* Cs3Sb2Br9 (cesium antimony bromide) [P-3m1, trigonal]: PBE E_form -1.21 eV/atom
* antiperovskite CMgNi3: AM05 magnetic moment 0.00 μ_B/atom
* CsGdHgSe3 [Cmcm, orthorhombic]: rVV10 E_form -1.24 eV/atom
* Cs2ZnGe3Se8 [P212121]: PBE cell volume per atom 34.2 Å³ per atom [experimental value: volume 30.14 Å³/atom (293 K, diffraction)]
* orthorhombic FeLuO3: optB88-vdW site-resolved spin magnetic moment of Fe 3.50 μB [experimental value: FeLuO3 (P63cm): ordered moment 2.84 μB (for Fe, at 6 K, by neutron diffraction, on a bulk sol-gel sample)]
* rock-salt potassium fluoride: B3LYP isotropic modulus of rigidity 18.0 GPa, E_iso 45.3 GPa, Poisson coefficient ν in the isotropic approximation 0.259, elastic modulus C11 64.4 GPa, elastic modulus C12 14.8 GPa, elastic modulus C13 14.8 GPa [experimental value: shear modulus 16.7 GPa (NaCl structure, polycrystal, 298 K, Voigt-Reuss-Hill average of single-crystal constants, from single-crystal elastic constants), Young's modulus 41 GPa, Poisson's ratio 0.275 (rock salt, 295 K, Hill average of single-crystal constants, ultrasonic pulse), C11 65 GPa (rocksalt), C12 14.9 GPa (rock salt, single crystal)]
* Ba3Sr2Ti5O15 [C2/m], on the r2SCAN structure: r²SCANh computed energy band gap 3.01 eV [experimental value: Ba0.6Sr0.4TiO3 (alloy, Pm-3m): optical gap 3.1 eV (ceramic, UV-vis absorption)]
* double perovskite AlCa2O6Ta: r²SCAN0 E_form -3.40 eV/atom